{"formula": "Mg3SnSe2Te2", "sg": "Pmmm", "xc": "PBE", "density of electronic states g(E) within roughly 0.2 eV on either side of the Fermi level [states/eV per atom]": 0.064}
{"formula": "W", "sg": "Im-3m", "xc": "PW91", "density of electronic states g(E) within roughly 0.2 eV on either side of the Fermi level [states/eV per atom]": 0.466, "average electron speed at the Fermi level [10⁵ m/s]": 7.967, "Voigt–Reuss–Hill shear modulus [GPa]": 143.1, "VRH-averaged elastic modulus E [GPa]": 370.7, "C11 [GPa]": 505.3, "C12 [GPa]": 200.5, "measured": "shear modulus 153 GPa (bcc), Young's modulus 407 GPa (bcc, 298 K), C11 501 GPa (cubic, single crystal, 293 K), C12 204.4 GPa (bcc, 298 K)"}
{"formula": "rhombohedral LiAsSe2", "sg": "R-3m, No. 166", "xc": "PBEsol", "bulk elastic modulus [GPa]": 48}
{"formula": "hexagonal ordered Ta0.5Nb0.5N", "sg": "P-6m2, No. 187", "case": "on the lattice of TaVN2", "xc": "PBE", "density of electronic states g(E) within roughly 0.2 eV on either side of the Fermi level [states/eV per atom]": 0.090}
{"formula": "trigonal Cd2HgS2Se", "sg": "P3m1, No. 156", "xc": "PBE+D3(BJ)", "volume per atom [Å3/atom]": 26.7}
{"formula": "alpha-HfNBr", "case": "at 4 GPa", "xc": "PBE+D3(BJ)", "remark": "without LO-TO splitting", "maximum zone-center phonon frequency (no LO-TO splitting) [1/cm]": 704}
{"formula": "2H-Si0.5Ge0.5", "case": "+1% uniaxial strain along [1-100]", "xc": "Tersoff (force field)", "remark": "without LO-TO splitting", "maximum zone-center phonon frequency (no LO-TO splitting) [1/cm]": 445, "measured": "Si0.5Ge0.5 (diamond-type random alloy, Fd-3m): highest zone-centre phonon 490 cm⁻¹ (film, 300 K, Raman scattering)"}
{"formula": "cubic Fe3N4", "sg": "Fd-3m, No. 227", "xc": "PBE", "remark": "doubtful: it includes the strain energy of another functional's geometry", "enthalpy of formation [eV atom⁻¹]": 0.01}
{"formula": "Bi3SbTe6", "case": "isolated sheet, +0.5% uniaxial strain along a shortest lattice vector", "xc": "r2SCAN", "lattice parameter along the a axis [Å]": 4.390, "b lattice parameter [Å]": 7.582, "⟨d_NN⟩ [Å]": 3.059, "thickness t measured between outermost atomic centres [Å]": 7.508, "shortest Te–neighbor distance in the first coordination shell [Å]": 2.944, "longest Te bond length in the first coordination shell [Å]": 3.306}
{"formula": "hexagonal ordered Ta0.4Nb0.6N", "sg": "P-6m2, No. 187", "case": "-0.75% biaxial strain in the (0001) plane", "xc": "PBE", "volume per atom [Å3/atom]": 10.8}
{"formula": "monoclinic ordered In0.625Ga0.375Te", "sg": "C2, No. 5", "xc": "r2SCAN", "volume per atom [Å3/atom]": 32.0}
{"formula": "rhombohedral ordered Ga0.5Al0.5P", "sg": "R3m, No. 160", "xc": "PBEsol", "lattice parameter along the a axis [Å]": 3.839, "c-axis length [Å]": 19.32, "volumetric mass density [g/cc]": 3.204, "⟨d_NN⟩ [Å]": 2.296}
{"formula": "trigonal W2Mo2Se7Te", "sg": "P3m1, No. 156", "xc": "GFN1-xTB (tight binding)", "remark": "doubtful: it relaxed to a cell whose proportions differ from the given one's by over 8%", "electron effective mass m* [m0]": 0.77}
{"formula": "orthorhombic BaCaHf2O6", "sg": "Pmm2, No. 25", "xc": "PBE", "remark": "without LO-TO splitting", "maximum zone-center phonon frequency (no LO-TO splitting) [1/cm]": 753}
{"formula": "Sb2SeTe2", "case": "sheet, -0.8% biaxial strain in its plane", "xc": "LDA", "calculated E_g [eV]": 0.82}
{"formula": "orthorhombic Al5P2As2Sb", "sg": "Imm2, No. 44", "xc": "PBEsol", "electron effective mass m* [m0]": 0.35}